C10H8N2 (P21/c), at 3 GPa | BEEF-vdW | V/N 9 Å³/atom [experimental value: C10H8N2 (P21/c) at ambient pressure: volume = 10.67 Å³/atom (100 K, diffraction)]
Ba1 Cr1 O6 Sn1 Sr1 (F-43m, #216), -3% isotropic strain within the (001) plane | r2SCAN | largest local magnetic moment (spin contribution) 1.930 μB | ΔE vs. the undeformed cell 17.81 meV atom⁻¹ | mean biaxial stress (tension positive) -10.67 GPa